Q: What does r2SCAN give for Na2ZnSiO4 (sodium zinc orthosilicate) (Pc) ((001) in-plane biaxial strain of +2.4%)?
A: The lattice parameter a is 5.355 Å, the b-axis lattice constant is 5.577 Å, the c lattice constant is 8.629 Å, the mass density is 3.323 g cm⁻³, the mean nearest-neighbour distance is 1.841 Å and the minimum first-shell coordination distance d_min of Si is 1.640 Å.
Measurements on Na2ZnSiO4 (Pc) find a = 5.24 Å (diffraction, on the paper's own axes). Measurements on unstrained Na2ZnSiO4 (Pc) find a density of 3.4 g/cm³ (single crystal).